First-principles data

At the HSE06 level, triclinic Ba(O2)F3 (space group P-1) shows a max. abs. magnetic moment per O atom (within atomic spheres) of 0.39 μ_B and a max. abs. magnetic moment per F atom (within atomic spheres) of 0.27 μ_B. According to HSE06, MnTaO4 (space group C2/m) has a max. abs. magnetic moment per Mn atom (within atomic spheres) of 3.24 μ_B. At the HSE06 level, orthorhombic RbLaCuSe3 (space group Cmcm) shows a max. abs. magnetic moment per Cu atom (within atomic spheres) of 0.38 μ_B and a max. abs. magnetic moment per Se atom (within atomic spheres) of 0.14 μ_B. According to HSE06, trigonal BaMn(PO4)2 (space group P-3) has a max. abs. magnetic moment per Mn atom (within atomic spheres) of 2.61 μ_B. According to HSE06, monoclinic SrCuHgF6 (space group C2) has a max. abs. magnetic moment per Cu atom (within atomic spheres) of 0.82 μ_B. According to HSE06, 1T-NbTe2 has a max. abs. magnetic moment per Nb atom (within atomic spheres) of 0.28 μ_B. In experiments on Sr2Mn2O5 (Pbam), the ordered moment is 3.44 μB (for Mn, at 20 K, by neutron diffraction, on a powder). At the HSE06 level, Sr2Mn2O5 (space group Ima2) shows a max. abs. magnetic moment per Mn atom (within atomic spheres) of 3.22 μ_B. According to HSE06, C6H6CuN2O4 (space group C2/c) has a max. abs. magnetic moment per Cu atom (within atomic spheres) of 0.75 μ_B. According to HSE06, trigonal KCrVCl6 (space group P-31c) has a max. abs. magnetic moment per Cr atom (within atomic spheres) of 2.81 μ_B and a max. abs. magnetic moment per V atom (within atomic spheres) of 2.48 μ_B. According to HSE06, monoclinic MgMn4O8 (space group Pm) has a max. abs. magnetic moment per Mn atom (within atomic spheres) of 3.29 μ_B. According to HSE06, Rb3Mn2Br7 (space group I4/mmm) has a max. abs. magnetic moment per Mn atom (within atomic spheres) of 4.50 μ_B. At the HSE06 level, rhombohedral Cu2O3 (space group R-3c) shows a max. abs. magnetic moment per Cu atom (within atomic spheres) of 1.05 μ_B. At the HSE06 level, rhombohedral Fr2KVF6 (space group R-3m) shows a max. abs. magnetic moment per V atom (within atomic spheres) of 1.56 μ_B. At the HSE06 level, tetragonal Rb4IO5 (space group I4) shows a max. abs. magnetic moment per O atom (within atomic spheres) of 0.17 μ_B. According to HSE06, monoclinic Ag3FePd3O8 (space group C2/m) has a max. abs. magnetic moment per Fe atom (within atomic spheres) of 4.01 μ_B, a max. abs. magnetic moment per Pd atom (within atomic spheres) of 0.57 μ_B and a max. abs. magnetic moment per O atom (within atomic spheres) of 0.20 μ_B. At the HSE06 level, triclinic MgMn5Cr(PO4)6 (space group P1) shows a max. abs. magnetic moment per Mn atom (within atomic spheres) of 4.26 μ_B and a max. abs. magnetic moment per Cr atom (within atomic spheres) of 2.40 μ_B.